cubic Mo6PtAl (Pm-3), Zn on the Al site (Zn(Al)), 1 of 4 replaced / DFT (PBE) / DOS within ~0.4 eV of EF: 0.717 states/eV per atom
wurtzite AlP, neutral P vacancy (V(P)), 36-atom supercell / DFT (PBEsol) (remark: doubtful) / total magnetization of the cell: 0.250 μ_B / highest spin moment of any atom: 0.015 μ_B
tetragonal ZrTaC2(1 1 0) surface (P4/mmm), 4.6 Å thick film / PW91 / calculated band-gap energy: 0.00 eV
monoclinic Ag3In2BiO6 (C2/m), neutral O vacancy (V(O)) (site 2 of 2), 36-atom supercell / HSE06 hybrid DFT / calculated largest gap near EF: 1.634 eV / calculated E_gap (HOMO-LUMO): 1.634 eV
trigonal ZrTi2N3(10-10) surface (P-3m1), 10.6 Å thick film / DFT (PBEsol) / E_surf: 2.89 J/m^2
X1-La2SiO5 / DFT (PBEsol) / a: 9.263 Å / cell parameter along the b axis: 7.533 Å / c-axis length: 6.970 Å / conventional unit-cell parameter β: 108.8 degrees; vs observed: a = 9.332, b = 7.509, c = 7.033 Å (monoclinic X1, 298 K, P21/c setting, powder XRD, on the paper's own axes)
Ga3Te2Se (Cm) / MACE-MPA-0+D3(BJ) (machine-learned potential) / VRH shear modulus G: 14.26 GPa / polycrystalline Young's modulus (Hill): 35.98 GPa
monoclinic TaMoSe4 (Cm), neutral Mo vacancy (V(Mo)), 36-atom supercell / r2SCAN+rVV10 / DOS within ~0.4 eV of EF: 0.385 states/eV per atom
CuPt-ordered GaP0.5As0.5(11-20) surface, 7.8 Å thick film / HSEsol / calculated lowest direct bandgap: 2.279 eV; vs observed: GaP0.5As0.5 (alloy, F-43m): smallest direct gap 2.04 eV (polycrystal, 1e+17 carriers per cm³, 300 K, electroreflectance)
tetragonal ordered Sn0.5Ge0.5O2(1 0 0) surface (P-42_1m), 6.9 Å thick film / DFT-LDA (remark: doubtful: it includes the strain energy of another functional's geometry) / E_surf: 1.49 J/m^2
GeSe2, (110)-cut slab, roughly 7 angstroms thick / r2SCAN meta-GGA / E_vac − EF: 4.91 eV
tetragonal ZrSiO4(1 0 0) surface (I-4m2), 3.7 Å thick film / r2SCAN meta-GGA / conduction band minimum below the vacuum level: 3.33 eV